WC predicts that H8As2ClF (space group F-43m) (remark: without LO-TO splitting) has a maximum zone-center phonon frequency (no LO-TO splitting) of 2078 cm⁻¹.
r²SCAN predicts that BaAlBO3F2 (space group P63/m) (at 4 GPa) (remark: doubtful) has a direction-averaged hole mass m_h (harmonic mean) of 4.939 m_0.
PET-OMat-S (machine-learned potential) gives CoSb2-type IrN2 (+0.5% uniaxial strain along [010]) a strain energy of 0.565 meV atom⁻¹ and a σ (uniaxial, tension positive) of 3.972 GPa.
HSE06 gives La2YIn3S6 (space group C2/m) (+2.25% biaxial strain in the (010) plane) a V/N of 28.8 Å^3/atom.
SCAN predicts that γ''-NbNi3 (space group I4/mmm) (+1.5% biaxial strain in the (001) plane) has a mean density of states in a window of roughly ±0.2 eV centred on E_F of 0.411 states/eV per atom and an average electron speed at the Fermi level of 4.129 10⁵ m/s.
optPBE-vdW predicts that Fe5Tl (space group P4/mmm) has a mean density of states in a window of roughly ±0.2 eV centred on E_F of 0.923 states/eV per atom, a spin polarisation in the vicinity of the Fermi level of -43.14 % and a maximum local spin moment of 2.584 μB.
SOGGA11 predicts that Sc2TiO5 (space group Cmcm) (remark: doubtful: it includes the strain energy of another functional's geometry) has a ΔE_f of -2.99 eV per atom.
WC predicts that a freestanding sheet of SnSe (+1.5% biaxial strain in its plane) has an ionization potential of 4.39 eV.
PET-OMat-S (machine-learned potential) gives NbRu2Ag (space group P4/mmm) an elastic modulus C44 of 151.3 GPa, a polycrystalline Poisson's ratio ν (Hill average) of 0.299, a v_L (polycrystal) of 5.663 km s⁻¹, a polycrystalline transverse sound velocity of 3.033 km s⁻¹ and a Debye characteristic temperature from elastic data of 404.5 K.
HSE06+D3 predicts that phenanthrene (C14H10) (at 3 GPa) has a theoretical E_g^dir of 3.399 eV.
r²SCAN predicts that TaNbO5 (space group Pm) (+2.4% biaxial strain in the (001) plane, other dimensions held) has an average in-plane stress (tensile positive) of 12.41 GPa.
rev-vdW-DF2 gives SeO2 (space group Aea2) (remark: doubtful) a direction-averaged hole mass m_h (harmonic mean) of 1.573 m_0.
HSE06 gives CsK2TlCl4 (space group P2/m) (+1.5% biaxial strain in the (010) plane, other dimensions held) a theoretical E_g^dir of 5.021 eV and a median energy of optical excitations of 9.959 eV.
r²SCAN predicts that PbZrO3 (space group R-3) (+1.5% uniaxial strain along [0001], other dimensions held) has a mean nearest-neighbour distance of 2.136 Å, a smallest first-neighbour distance of zirconium of 2.098 Å and a distance from zirconium to the furthest atom in its first coordination sphere of 2.112 Å.
r2SCAN+D3(BJ) gives W3ZrS6Te2 (space group Imm2) a mean density of states in a window of roughly ±0.4 eV centred on E_F of 0.372 states/eV per atom.
revTPSS gives RbKCdO2 (space group I4mm) (+3% biaxial strain in the (001) plane, other dimensions held) a strain energy of 5.173 meV atom⁻¹ and an average in-plane stress (tensile positive) of 1.226 GPa.
mBJ predicts that LiSr2AuO4 (space group P4/mmm) (-1% biaxial strain in the (001) plane) has a direction-averaged hole mass m_h (harmonic mean) of 1.500 m_0.
HSE06 gives Ti2NbCo6Ni3 (space group R3m) (-1% biaxial strain in the (11-20) plane) a V/N of 11.1 Å^3/atom.
r²SCAN gives rhombohedral perovskite LaGaO3 a V/N of 11.8 Å^3/atom. Measurements on it find a volume of 11.91 Å³/atom (diffraction).
HSE03 gives CuInSb (space group I4mm) (on the lattice of AgInSb) a theoretical bandgap energy of 0.00 eV.
PET-OMat-S (machine-learned potential) predicts that MnCoNi2 (space group C2/m) has a K_0 of 135 GPa.
r²SCAN gives Ru2AgCu3 (space group Amm2) (+3% uniaxial strain along [001]) a distance from copper to the furthest atom in its first coordination sphere of 3.007 Å and a mean strain normal to the load axis of -0.965 %.
GW (G0W0 from HSE06) predicts that TlGaF6 (space group R-3) (-1.5% biaxial strain in the (0001) plane) has a theoretical bandgap energy of 6.88 eV.
PBEsol gives PbHgSeTe (space group P2/m) a V/N of 27.9 Å^3/atom.